tetragonal HfTe in P4/nmm (+1.2% biaxial strain in the (001) plane) was studied in r2SCAN+D3(BJ), where its average volume per atom equals 24.9 Å³/atom.
Within PBEsol+D3, orthorhombic Cu₂HgSiSe₂Te₂ in Ama2 (remark: doubtful: it includes the strain energy of another functional's geometry) is found to have an energy relative to the Fmm2 ordering of 32.62 meV atom⁻¹.
Within r2SCAN, rhombohedral LaAlO₃ in R3̄c (+1% biaxial strain in the (10-10) plane) is found to have an average volume per atom of 11.0 Å³/atom. When unstrained LaAlO3 (R-3c) is measured, the volume is 11.05 Å³/atom (diffraction).
Within TM, tetragonal RuFe₂ZnC in P4/mmm (at 5 GPa) is found to have a magnetic moment per atom of 0.79 μ_B/atom.
orthorhombic LaFeO₃ in Imma was studied in HSE06, where its calculated minimum direct energy gap equals 3.673 eV and its largest single-site spin moment (m_max) equals 4.089 Bohr magnetons. In the lab, LaFeO3 (orthorhombic perovskite, Pnma) shows an ordered moment of 4.6 μB (for Fe).
monoclinic ordered Cs₀.₇₅Rb₀.₂₅SnBi in Cm was studied in r2SCAN, where its average volume per atom equals 43.4 Å³/atom.
tetragonal ordered MgS₀.₅Te₀.₅ in I4̄2d was studied in PBEsol, where its average volume per atom equals 27.4 Å³/atom.
orthorhombic CaCoF₅ in Immm was studied in r2SCAN (remark: doubtful), where its reciprocal of the direction-averaged inverse hole effective mass equals 8.277 mₑ.